* corundum-type dititanium trioxide: DFT (LDA) E_f -3.31 eV per atom [measured: formation enthalpy -3.151 eV/atom (298 K)]
* VTiGe₂ in Cmmm, No. 65: PET-OMat-S (machine-learned potential) E_f -0.27 eV per atom
* NaKH₂S₂ in Pm, No. 6, -1.5% biaxial strain parallel to (001), zero out-of-plane strain: DFT-r2SCAN theoretical energy band gap 3.71 eV
* ZnBeO₂ in P3m1, No. 156, (0001) in-plane biaxial strain of +1.5%: PET-MAD-S 1.6 (machine-learned potential) volume 9.4 Å³/atom
* CrVSe₂ in C2/m, No. 12, (001) in-plane biaxial strain of +1%: DFT-PBE volume 18.3 Å³/atom
* NaLaCrO4 in P4/nmm: DFT-r2SCAN magnetic moment per atom 0.29 μ_B/atom
* Ti₃Zr₂Hf₂N₇ in R3m, No. 160: PET-OMAD-S (machine-learned potential) E_f -1.93 eV per atom
* ordered Sc₀.₅Al₀.₅N in R3̄m, No. 166, ordered R3̄m structure with 38% unlike-atom pairs: DFT (LDA) (remark: doubtful: it includes the strain energy of another functional's geometry) E_f -1.89 eV per atom
* LaBCrO₅ in P3₁, No. 144: PBE+U unit-cell parameter a 7.117 Å, c 6.869 Å
* copper diphosphide (CuP₂) in P2₁/c, No. 14, ε_[010] = +1.6%, uniaxial: DFT-PBEsol (remark: without LO-TO splitting) highest-frequency Γ mode without LO–TO splitting 484 cm^-1 [measured: CuP2 (monoclinic, P21/c): highest zone-centre phonon 496 cm⁻¹ (film, 300 K, Raman)]
* CuInSe in Cmme, No. 67: DFT (LDA) E_f 0.14 eV per atom
* copper aluminum dioxide (CuAlO₂) in P4/mmm, No. 123: SevenNet-l3i5 (machine-learned potential) (remark: doubtful: it includes the strain energy of another functional's geometry) E_f -1.28 eV per atom
* MgLi₂ in Cmcm, No. 63: DFT (LDA) volume 19.2 Å³/atom
* Ti₂BiKO₆ in Fm3̄m, No. 225, under 2 GPa pressure: PBE+SOC (remark: doubtful) electron effective mass m* 0.34 m₀
* HfGe₂SiO₈ in Cmmm, No. 65: GLLB-SC hole effective mass (harmonic mean over directions) 2.069 m₀
* Fe2RuGa in Fm-3m: DFT-PBEsol E_f 0.06 eV per atom